With r²SCAN, we obtain for P1 Te1 U1 in I4/mmm a density of states N(E) averaged over approximately E_F ± 0.2 eV of 0.872 states/eV per atom, a near-E_F spin polarization of 69.97 % and a maximum site-projected spin moment of 2.085 μ_B. As measured, P1 Te1 U1 (I4/mmm) has an ordered moment of 1.44 μB (for U, 4.2 K, neutron powder diffraction). With GGA-PBEsol, we obtain for LaSn2BiO6 in R-3 a calculated band gap E_g of 1.09 eV. Calculations on S4 Se2 Sn2 Ti1 in P-3m1 with HSE06+D3(BJ) yield a calculated band gap E_g of 1.16 eV. Calculations on S1 Sc2 Se2 in R3m with rev-vdW-DF2 yield a lowest zone-center optical phonon frequency (negative if imaginary) of 73.18 cm⁻¹. Calculations on Ba2 Cd1 S3 in Pnma with r²SCAN yield a d_max from Cd to its first coordination shell of 2.576 Å. Calculations on ordered Mn8Si0.5Ge0.5 in C2/m with HSEsol yield a calculated band gap E_g of 0.00 eV. Calculations on Al3 Ga3 In2 P8 in P3m1 with r2SCAN+rVV10 (remark: doubtful: it includes the strain energy of another functional's geometry) yield a formation enthalpy of -0.52 eV atom⁻¹. With r2SCAN+rVV10, we obtain for FeCo3Ge in Cmcm (at 2 GPa) a volume of 11.2 Å³/atom. Calculations on C9H8BrNO2 in P-1 (at 6 GPa) with HSE06+D3 yield a d_max from H to its first coordination shell of 1.085 Å and a volumetric strain of -21.59 %. With rev-vdW-DF2, we obtain for Se (elemental selenium) in C222_1 (+0.5% uniaxial deformation along [100]) an a of 5.411 Å, a lattice parameter b of 8.893 Å, a lattice constant c of 4.717 Å, a calculated density of 4.622 g/cm³, a mean nearest-neighbor separation of 2.306 Å and a min. Se–1NN distance of 2.306 Å. Experiment gives unstrained Se (phase not stated) a density of 4.8 g/cm³ (given as specific gravity). Calculations on Pb2 Se3 in R-3m (with the lattice vectors of Sn2Se3) with r²SCAN yield a density of states N(E) averaged over approximately E_F ± 0.2 eV of 0.477 states/eV per atom. Calculations on Ge1 Hf2 in I4/mcm (+1.6% (110) biaxial strain) with WC (remark: doubtful) yield a density of states N(E) averaged over approximately E_F ± 0.2 eV of 0.424 states/eV per atom. With r2SCAN+D3(BJ), we obtain for C3 Te2 in Cmce (at 8 gigapascals) a volume of 15.8 Å³/atom. With BLYP, we obtain for TlTe in I4/mcm (on the lattice of TlSe) a density of states N(E) averaged over approximately E_F ± 0.2 eV of 0.169 states/eV per atom. Calculations on Ca1 Co1 La2 O6 in R-3 with r²SCAN yield a density of states N(E) averaged over approximately E_F ± 0.2 eV of 0.520 states/eV per atom, a near-E_F spin polarization of -100 %, an isotropic shear modulus μ (Hill approximation) of 57.29 GPa, a Young's modulus (Voigt–Reuss–Hill average) of 152.2 GPa, an elastic stiffness coefficient c11 of 228.4 GPa and an elastic stiffness coefficient c12 of 109.1 GPa. With rVV10, we obtain for Al1 Ga1 Ni6 Si4 in P6/mmm a volume of 13.5 Å³/atom. Calculations on C1 Hf1 N2 Ti3 in P1 (-1.6% uniaxial deformation along [100]) with GGA-PBEsol yield a density of states N(E) averaged over approximately E_F ± 0.4 eV of 0.340 states/eV per atom, an E(ε) − E(0) of 3.067 meV/atom and a σ_uniaxial (tensile > 0) of -5.455 GPa. Calculations on LaPdCuCd in R3m with r2SCAN+SOC yield a density of states N(E) averaged over approximately E_F ± 0.2 eV of 0.531 states/eV per atom and an average electron speed at the Fermi level of 5.276 10⁵ m/s. With MACE-MPA-0 (machine-learned potential), we obtain for O6 Sr2 Ti1 Zr1 in P4mm a formation enthalpy of -3.31 eV atom⁻¹. Calculations on H8 N2 S2 Sn4 in C2/c with rev-vdW-DF2 yield a CBM effective mass of 0.63 m0. Calculations on C3 P1 Ta4 in R-3m with TM yield a formation enthalpy of -0.67 eV atom⁻¹. With r²SCAN, we obtain for Mg2 S4 Se3 Zn5 in R3m a volume of 21.8 Å³/atom. With r2SCAN+D3(BJ), we obtain for C22H12N2O2S in P-1 (at 2 gigapascals) a calculated minimum vertical band gap of 0.861 eV. Calculations on Al1 Cd1 Sb1 Te1 in R3m with GGA-PBEsol yield a volume of 31.5 Å³/atom. Calculations on Hf1 S4 Sn1 in C2/m (+3% (100) biaxial strain) with HSE06+D3 yield a calculated band gap E_g of 0.91 eV. Calculations on Al1 Ba1 Ge1 in P-6m2 with GGA-PBEsol yield a density of states N(E) averaged over approximately E_F ± 0.2 eV of 0.565 states/eV per atom and an average electron speed at the Fermi level of 4.356 10⁵ m/s. Calculations on As1 Cu3 S2 Se2 in Fmm2 with GGA-PBEsol yield a volume of 19.4 Å³/atom. Calculations on Al1 O6 Sc1 Zn3 in R3m (at 1.5 gigapascals) with GGA-PBEsol yield a CBM effective mass of 0.33 m0. Calculations on Dy1 O1 Sn1 in P4/nmm with GGA-PBEsol (remark: not the ground state) yield a formation enthalpy of -2.20 eV atom⁻¹. With HSE, we obtain for PbCO3 in R32 a volume of 15.1 Å³/atom. When PbCO3 (Pnma) is measured, the volume is 13.50 Å³/atom (diffraction). Calculations on As4 Be1 Cd1 Pb2 in I-4 with PET-OMAD-S (machine-learned potential) (remark: without LO-TO splitting) yield a highest optical phonon frequency at Γ of 495 cm⁻¹. Calculations on Hf2 Se4 Ta1 Te2 in C2/m with MS0 yield a density of states N(E) averaged over approximately E_F ± 0.2 eV of 0.364 states/eV per atom.